Crystal & Space group & Theory & Remark & Maximum zone-center phonon frequency (no LO-TO splitting) [1/cm] & measured \\
\hline
K$_4$CdP$_2$ & R$\bar{3}$m, rhombohedral & r²SCAN+rVV10 & without LO-TO splitting & 349 & highest zone-centre phonon = 355 cm⁻¹ (powder, far-infrared absorption) \\
Zn$_2$OS & I$\bar{4}$2d, tetragonal & r²SCAN & without LO-TO splitting & 476 & - \\
Lu$_{15}$ScO$_{24}$ & C2, monoclinic & r²SCAN & without LO-TO splitting & 621 & - \\
U$_2$RhC$_2$ & I4/mmm, tetragonal & r²SCAN & without LO-TO splitting & 598 & - \\
Cs$_2$Zn$_3$S$_4$ & Ibam, orthorhombic & r²SCAN+rVV10 & without LO-TO splitting & 336 & - \\
Ag$_2$MnSnSe$_4$ & Pmn2$_1$, orthorhombic & r²SCAN+rVV10 & without LO-TO splitting & 235 & - \\
TaGe2 & P6222 & r²SCAN & without LO-TO splitting & 250 & - \\
Na$_4$Al$_3$Si$_3$O$_{12}$Cl & P$\bar{4}$3n, cubic & r²SCAN & without LO-TO splitting & 1080 & - \\
AgAlTeSe & Cc, monoclinic & r²SCAN+rVV10 & without LO-TO splitting & 355 & - \\
Sr$_3$Sn$_2$As$_4$ & P2$_1$/c, monoclinic & r²SCAN+rVV10 & without LO-TO splitting & 234 & - \\
Zn$_2$Ge$_3$O$_8$ & C2/m, monoclinic & r²SCAN & without LO-TO splitting & 770 & - \\
IrCuAl2 & Cmme & r²SCAN & without LO-TO splitting & 514 & - \\